Simulation summary

chalcopyrite silver aluminum diselenide (I-42d), external pressure of 2 GPa | PBEsol+D3(BJ) | cell volume per atom: 22.7 Å3/atom [experiment: AgAlSe2 (I-42d) at ambient pressure: volume = 23.83 Å³/atom (diffraction)]
Y6LuScO2 (yttrium lutetium scandium oxide) (Fm-3m) | SevenNet-l3i5 (machine-learned potential) (remark: doubtful: the result may have an error that comes from the set-up or the analysis) | frequency of the highest optical mode at Γ in the computed cell: 299.5 cm-1
CsNO3 (cesium nitrate) (Pmmn) | HSE06 hybrid DFT | calculated Eg: 5.26 eV
K4H4TeS3 (P1) | r2SCAN meta-GGA (remark: doubtful) | enthalpy of mixing ΔH_mix from the P1 end members KHTe and KHS: 9.847 meV per atom
SrRh2P2 (strontium rhodium phosphide) (P3_221) | HSE06 hybrid DFT | calculated Eg: 0.44 eV
ZnWN2 (zinc tungsten nitride) (P6_3/mmc), (10-10) in-plane biaxial strain of -2.25%, no out-of-plane cell relaxation | r2SCAN meta-GGA | average nearest-neighbour interatomic distance: 2.106 angstrom | d_min(N–first shell): 2.098 angstrom | longest N–neighbour distance in the first coordination sphere: 2.154 angstrom
Ti-Ta-Au compound Ti5TaAu2 (P-4m2) | GGA-PBEsol | intrinsic resistivity at 300 K: 27.7 μΩ cm
2H-niobium disulphide, uniaxial [11-20] strain of +1% | DFT-LDA (remark: without LO-TO splitting) | ω_max(Γ): 413 cm-1 [experiment: unstrained NbS2 (3-layer polytype, R3m): highest zone-centre phonon = 450 cm⁻¹ (Raman spectroscopy)]
Hf-Zn compound HfZn3 (Pm-3m) | GGA-PBEsol | E_form: -0.20 eV per atom
Hf-Zr-Pt-Ga compound HfZrPt2Ga4 (Amm2), external pressure of 12 GPa | MACE-MPA-0 (machine-learned potential) | cell volume per atom: 15.9 Å3/atom
InAl2PAs2 (I-4m2), uniaxial [110] strain of -3% | PET-MAD-S 1.6 (machine-learned potential) | lattice thermal conductivity at 300 K, averaged over x, y and z: 20.71 W/(m K) | in-plane (⊥ c) lattice thermal conductivity at 300 K: 24.19 W/(m K) | isotropic average of the lattice thermal conductivity tensor at 300 K in the absence of isotopic disorder: 20.74 W/(m K)
Nb-Rh compound Nb4Rh (I4/m) | SevenNet-l3i5 (machine-learned potential) | Voigt–Reuss–Hill shear modulus: 30.72 GPa | VRH-averaged elastic modulus E: 87.17 GPa | C11: 214.6 GPa | C12: 148.8 GPa | C13: 162.3 GPa | C33: 240.8 GPa